RPBE gives TiHf₂VSi₄ (space group Pmmm) a computed band-gap energy of 0.00 eV.
LDA (VWN) predicts that ordered LaCl₁.₅I₁.₅ (space group Amm2) has a computed band-gap energy of 1.77 eV.
HSE06@PBE gives GeSi₂ (space group Imm2) (+1.6% biaxial (001) strain at constant perpendicular cell length) a computed band-gap energy of 0.95 eV.
HSE06@PBE predicts that Ga₄B₃P₇ (space group Cm) (ε_[001] = -1.5%, uniaxial) has a computed band-gap energy of 1.39 eV.
rev-vdW-DF2 gives PbNiCl₄ (space group C2/m) (-4.5% biaxial (100) strain at constant perpendicular cell length) a computed band-gap energy of 0.92 eV.
HSE06 gives WCrS₂Se₂ (space group P3m1) a computed band-gap energy of 0.53 eV.
LAK gives PtPdSi2 (space group Pmc21) (+1.5% uniaxial strain along [010], other dimensions held) a computed band-gap energy of 0.00 eV.
revPBE gives MgZnSSe (space group R3m) a computed band-gap energy of 1.96 eV.
In experiments on Ga2Al3N5 (alloy, P63mc), the band gap is 5.0 eV (film, 10 K, band-edge photoluminescence peak). LDA predicts that Ga2Al3N5 (space group R3m) (+1.5% shear strain between [11-20] and [1-100]) has a computed band-gap energy of 3.00 eV.
PBE predicts that Ag₂PdO₂ (space group Immm) (under an applied pressure of 2 GPa) has a computed band-gap energy of 0.00 eV.
HSE06 predicts that ZrSn₂S₃Se₃ (space group Cm) has a computed band-gap energy of 1.08 eV.
PBE gives In5ScN6 (space group Pmm2) a computed band-gap energy of 0.23 eV.
HSE06 predicts that KLiTa2O6 (space group R3) (-0.75% biaxial strain in the (0001) plane) has a computed band-gap energy of 4.42 eV.
PBE predicts that ordered Ge₁.₅Si₁.₅N₄ (space group P6̄) (ε_[0001] = -1%, uniaxial) has a computed band-gap energy of 3.29 eV.
PBE+D4 gives Ca₂AuGaO₄ (space group P4/mmm) a computed band-gap energy of 0.00 eV.
LDA predicts that InAl₂GaAs₃Sb (space group P1) (ordered P1 structure with 58% unlike-atom pairs) has a computed band-gap energy of 0.30 eV.
HSE06@PBE gives ordered WSe₁.₇₅Te₀.₂₅ (space group P3m1) (-3.6% biaxial (0001) strain at constant perpendicular cell length) a computed band-gap energy of 1.12 eV.
GLLB-SC predicts that ordered CdS₀.₈Se₀.₂ (space group Cm) (under biaxial strain of +3% in the (010) plane) has a computed band-gap energy of 1.64 eV.
PBE predicts that La₂FeTiS₆ (space group Fm3̄m) (under an applied pressure of 1.5 GPa) has a computed band-gap energy of 0.00 eV.
vdW-DF2 gives CaMn₂Ge₂ (space group I4/mmm) a computed band-gap energy of 0.00 eV.
PBE predicts that TaSiC₂ (space group R3m) (ε_[11̄00] = -0.8%, uniaxial) has a computed band-gap energy of 0.00 eV.
HSE06 predicts that ordered Ge₀.₇₅Si₀.₂₅ (space group P3̄m1) (ε_[0001] = -0.8%, uniaxial) has a computed band-gap energy of 0.75 eV.
HSE06@PBE predicts that Sn2GeSiO8 (space group Imm2) has a computed band-gap energy of 3.15 eV.
HSE06@PBE predicts that KBiTe2 (space group R-3m) (+1.6% biaxial strain in the (0001) plane, other dimensions held) has a computed band-gap energy of 1.48 eV.